Computed values

| formula | symmetry | system | theory | result | measured |
|---|---|---|---|---|---|
| CsYCdSe3 | No. 63 | - | DFT-HSE06 | calculated minimum direct band gap 3.10 eV; calculated band-gap energy (incl. SOC) 2.97 eV; theoretical density 4.88 g/cm^3; energy above the convex hull of competing phases -5 meV/atom | optical gap 2.54 eV (for light along the 11.1 Å axis, at an unstated temperature, by optical absorption, on a single crystal), density 5.114 g/cm³ (orthorhombic, 153 K, calculated from X-ray cell) |
| Ba3Al3N5 | No. 2 | (10-1) facet | band alignment in G0W0 (on r2SCAN's bands) | ionisation potential of the most stable crystal face from one-shot GW 2.67 eV; E_vac − E_CBM (G_0W_0) -0.37 eV | - |
| Ta2MoBe2 | No. 127 | (211) facet | DFT-r2SCAN | surface energy per unit area 3.1 J m⁻² | - |
| famatinite-type Cu3AsSe4 | - | (110) facet | r2SCAN+rVV10 | surface energy per unit area 0.5 J m⁻² | - |
| chalcopyrite ZnSnAs2 | - | - | HSEsol | E_f -0.2 eV/atom | formation enthalpy -58.6 kJ/mol |
| rock-salt ScS | No. 225 | - | r2SCAN+rVV10 | Wulff shape elongation 1; particle flatness (Wulff model) 1; area fraction of the dominant facet family in the Wulff shape 100 %; ⟨γ⟩_Wulff 0.774 J m⁻²; formation energy ΔE_f for a 5 nm crystallite -2.024 eV/atom | - |
| La3Ta2P2N4 | No. 139 | (001) facet | the study of adsorption in HSE06+D4 (starting from r2SCAN's structures) | adsorption energy of hydrogen from HSE06 with the D4 dispersion correction 0.72 eV; adsorption energy of chlorine from HSE06 with the D4 dispersion correction -0.55 eV; HSE06+D4 adsorption energy difference (H minus Cl) 1.28 eV | - |
| clinopyroxene CaNiGe2O6 | - | ion: Cu, by: interstitial, directions: 1 | a learned potential (on structures that it relaxed and DFT didn't) | MLIP migration barrier of interstitial Cu along the lowest-energy path 0.59 eV | - |
| Y2Zn15Ga2 | R-3m | - | r2SCAN+rVV10 | volume 15 Å³/atom | - |
| titanite-type CaTiGeO5 | No. 14 | - | DFT-HSE06 | calculated minimum direct band gap 4.87 eV; theoretical density 4.10 g/cm^3; energy above the convex hull of competing phases -22 meV/atom | - |
| NaCaPt2Ge | No. 5 | - | DFT-r2SCAN | incompressibility 75 GPa | - |
| CeTmRu | Pnma | - | DFT-r2SCAN | theoretical density 9.33 g/cm^3; energy above the convex hull of competing phases -46 meV/atom; DOS at the Fermi level 1.10 per eV per atom | - |
| Sc2FeSi2 | No. 12 | - | DFT-r2SCAN | max. atomic moment 1.91 μ_B; volume magnetization μ_0M 0.00 T; magnitude of the spin polarization at the Fermi level 0.00 %; energy of the lowest non-ferromagnetic order relative to the ferromagnetic state -70 meV per magnetic atom | - |
| KZnAs | No. 194 | - | DFT-r2SCAN | calculated band-gap energy 0.8 eV | - |
| Mn6Ga29 | No. 2 | (01-1) facet | DFT-r2SCAN | molecular H2O adsorption energy (DFT, r2SCAN) -0.46 eV | - |
| CuGeAsS | No. 160 | - | r2SCAN+rVV10 | modulus of elasticity in shear 40 GPa; tensile modulus 102 GPa | - |
| α-SnSe | Pnma | - | optB86b-vdW | net magnetization 0.0 μB/atom | - |
| Fe6CoSi | No. 160 | - | r2SCAN+rVV10 | volume 11 Å³/atom | - |
| Mg2CdS3 | No. 36 | - | r2SCAN+rVV10 | theoretical density 3.07 g/cm^3; energy above the convex hull of competing phases 31 meV/atom; cohesive energy E_c 3.72 eV/atom | - |
| spinel MnCr2O4 | - | (100) facet | r2SCAN+U | H adsorption energy at an anion site 0.26 eV | - |
| SnNbS2 | P63/mmc | - | r2SCAN+rVV10 | theoretical density 5.50 g/cm^3; energy above the convex hull of competing phases -20 meV/atom; cohesive energy E_c 5.11 eV/atom; DOS at the Fermi level 0.27 per eV per atom | density 5.51 g/cm³ (X-ray density, X-ray powder diffraction) |
| Ti4V2Ge5 | No. 72 | - | DFT-r2SCAN | theoretical density 6.58 g/cm^3; energy above the convex hull of competing phases -11 meV/atom; cohesive energy E_c 4.96 eV/atom; DOS at the Fermi level 0.52 per eV per atom | - |
| LaIn15Sb16 | No. 8 | - | r2SCAN+rVV10 | E_f -0.2 eV/atom | - |
| Ca8Ta11PO38 | P2 | (11-1) surface | DFT-r2SCAN | surface energy per unit area 0.9 J m⁻² | - |